DFT results

Ag4Al4Sr3 in Immm, V(Sr)^{0} center
functional: DFT-r2SCAN
total magnetic moment difference (cell with one vacancy minus perfect cell): 0.00 μ_B

Ba4C2CuLiO10 in I-42m
functional: DFT-HSE06
computed electronic band gap: 2.69 eV

Zr2Se in Pnnm
functional: r2SCAN+rVV10
volume per atom: 20.1 Å³/atom
lab value: volume = 19.98 Å³/atom (diffraction)

Sn4TeS3 in Pmn21
functional: DFT-HSE06
computed direct band gap: 0.80 eV
computed E_gap with SO coupling: 0.62 eV